Al6Ga2N7Si (Pm), dopants on mutually distant sites
functional: PBE+D3(BJ)
remark: doubtful: it includes the strain energy of another functional's geometry
E_int of the pair (< 0 for attraction): -0.988 eV

MoSSe, sheet
functional: DFT (PBEsol)
electron affinity χ: 4.0 eV

As3SbSe2Te4 (Pm), S_{Se} center (6-fold site), substitution level 1/8
functional: DFT (PBEsol)
remark: doubtful
a: 6.879 Å
b-axis lattice constant: 4.019 Å
c: 9.761 Å
average of the 6 shortest interatomic distances from the doping site: 3.058 Å
relative change in volume per atom: -0.120 %

TiMoP2 (Imm2), (010) surface, 4.9 Å film
functional: r2SCAN meta-GGA
remark: doubtful: the average over energy may be far from the value at the Fermi level itself, and can even change the other way
density of states within about 0.2 eV of the Fermi energy: 0.663 states/eV per atom

HfN (hafnium(III) nitride) (P63/mmc), (10-10) face, 13.6 Å thick layer
functional: r2SCAN meta-GGA
computed band gap: 0.0 eV
experiment: bulk HfN (Fm-3m): band gap = 0 eV (a metal, no gap)

TiMoN2 (P-6m2), (11-20) surface, 7.1 Å film
functional: DFT (PBEsol)
surface energy per unit area: 2.9 J/m²

WN2 (P63/mmc), (11-20) surface, 8.8 Å film
functional: DFT (PBE)
nearest-neighbor distance averaged over all atoms: 1.595 Å
separation of the film's two opposite outermost atomic planes: 7.312 Å
min. internuclear distance: 1.327 Å

RuCoGa2 (P4/mmm), (110) surface, 6.2 Å film
functional: MACE-MPA-0 (machine-learned potential)
surface energy per unit area: 1.5 J/m²

FeB-type titanium monosilicide(100) slab (Pnma), 9.8 Å thick layer
functional: rev-vdW-DF2
remark: doubtful: it includes the strain energy of another functional's geometry
surface energy per unit area: 2.6 J/m²

C3Ge2Si5 (C2)
functional: PET-MAD-S 1.6 (machine-learned potential)
K_0: 140 GPa

Mg2PBr (R3m)
functional: PET-OMAD-S (machine-learned potential)
volume: 27 Å³/atom

Al2B3GaN3P3(10-10) slab (P31m), 9.6 Å thick layer
functional: PW91
electron affinity χ: 3.6 eV

Cd3SSeTe (Imm2), (010) surface, 8.9 Å film
functional: revTPSS
valence band maximum below the vacuum level: 5.5 eV

SiGe3O8 (P-4m2)
functional: DFT (PBE)
computed band gap: 3.2 eV

Sn2SiGeO8 (P1)
functional: DFT (PBEsol)
electron effective mass: 0.54 m₀

NbS4W (P-6m2), V_{Nb}^× center, 24-atom cell, chemical potentials of the pure elements
functional: vdW-DF-cx
remark: doubtful: it includes the strain energy of another functional's geometry
E_f: 5.7 eV

wurtzite indium monoarsenide (P63mc)
functional: HSEsol
computed band gap: 0.4 eV
experiment: InAs (wurtzite, P63mc): band gap = 0.44 eV (nanostructure, 300 K, polarized photocurrent spectroscopy)

GeN8Si5 (I-4), V_{Si}^× center (site 2 of 2), 28-atom simulation cell
functional: AM05
total spin magnetic moment of the cell: 4 μ_B
maximum site-projected spin moment: 0.624 μ_B

Ag3Au2Eu (Cmmm)
functional: r2SCAN meta-GGA
remark: doubtful
density of states within about 0.4 eV of the Fermi energy: 0.877 states/eV per atom
spin polarization near the Fermi level: 57.10 %

GaMgO4Sc(11-20) slab (R3m), 8.2 Å thick layer
functional: r2SCAN meta-GGA
remark: doubtful: the cells may differ in a second way, such as a distortion that only some of them made, so their differences needn't come from the stated change
computed smallest valence-to-conduction band gap at the same k-point: 3.630 eV

GaZr2 (I4/mcm), Zr_{Ga}^× center, 24-atom simulation cell
functional: DFT (PBEsol)
density of states within about 0.4 eV of the Fermi energy: 0.915 states/eV per atom

Cl2MgNa4Te2 (I4/mmm)
functional: DFT-LDA
elastic constant C13: 17.14 GPa
elastic constant C33: 54.55 GPa
elastic constant C44: 13.39 GPa
Poisson's ratio (Hill): 0.272
isotropic aggregate V_P: 4.087 km s⁻¹
transverse acoustic velocity v_T in polycrystalline form: 2.287 km s⁻¹

antifluorite dimagnesium silicide
functional: PET-MAD-S 1.6 (machine-learned potential)
isotropic aggregate V_P: 7.951 km s⁻¹
transverse acoustic velocity v_T in polycrystalline form: 4.957 km s⁻¹
Debye temperature from elastic constants: 588.1 K
experiment: Debye temperature = 578 K (from elastic constants, from measured elastic constants)

AgFe3Ni2Pt6 (C2/m)
functional: r2SCAN meta-GGA
magnetic moment per atom: 1.2 Bohr magnetons per atom